Compound & Symmetry & System & Theory & Remark & Result & experiment \\
\hline
InGa2N2As & P3m1 & at 15 GPa & HSE06 & - & V/N 14.6 Å^3/atom & - \\
CuPdYMg & F-43m & - & r²SCAN & - & density ρ 6.310 g cm⁻³; nearest-neighbor distance averaged over all atoms 2.893 Å; lattice constant a 6.680 Å; avg. NN distance at the Cu site (8 neighbors) 2.893 Å & - \\
Ba3CaS4 & P4/mmm & on the lattice of Ba3CaSe4 & r²SCAN & - & calculated minimum direct band gap 2.663 eV & - \\
Cs2Ga2Bi2O & C2/m & - & r²SCAN & - & hole eff. mass (directional harmonic avg.) 0.858 m0 & - \\
Tl2SBr3Cl3 & Fmm2 & - & r²SCAN & doubtful: the cell and its end members may not have kept one structure & alloy formation enthalpy from the Fm-3m parent compounds Tl2SCl6 and Tl2SBr6 3.375 meV/atom & - \\
Ir2LaBaGe2 & P4mm & - & PBEsol & - & ρ0λ within the basal plane 31.66 10⁻¹⁶ Ω m²; ρλ figure of merit for c-axis transport 43.38 10⁻¹⁶ Ω m²; VRH Poisson's ratio 0.222; isotropic aggregate VP 3.195 km s⁻¹; polycrystalline transverse sound velocity 1.909 km s⁻¹; Debye temperature from elastic constants 221.6 K & - \\
Au3Cr & Pm-3m & on the lattice of CrIr3 & PBEsol+SOC & - & magnetic moment per atom 1.11 Bohr magnetons per atom & - \\
PbHgSTe & Pmm2 & - & r²SCAN & - & softest optical mode frequency at q = 0 (negative if unstable) -39.55 1/cm & - \\
PtRuLa2Si6 & Amm2 & - & r²SCAN & - & compression modulus 122 GPa & - \\
RuMn2C6As6 & P-31m & - & r²SCAN & without LO-TO splitting & ω_max(Γ) 1131 1/cm & - \\
Zr2B & R3m & - & PBEsol & - & V/N 16.5 Å^3/atom & - \\
ZrHfSbN & P-6m2 & - & PBEsol & - & second-order elastic constant C33 268.6 GPa; second-order elastic constant C44 118.1 GPa; VRH Poisson's ratio 0.322; isotropic aggregate VP 4.961 km s⁻¹; polycrystalline transverse sound velocity 2.540 km s⁻¹; Debye temperature from elastic constants 331.4 K & - \\
1T-NbTe2 & P-3m1 & - & optB88-vdW & without LO-TO splitting & ω_max(Γ) 244 1/cm & NbTe2 (monoclinic distorted 1T, C2/m): highest zone-centre phonon = 254.1 cm⁻¹ (Raman spectroscopy) \\
ordered Si0.75Sn0.25 & Pm-3m & - & HSE06 & - & E_form 0.78 eV atom⁻¹ & - \\
Pt2ZrS2Te4 & P3m1 & at 1 GPa & r²SCAN+rVV10 & without LO-TO splitting & ω_max(Γ) 301 1/cm & - \\
Ru3V & Pm-3m & - & r²SCAN & - & V/N 13.5 Å^3/atom & - \\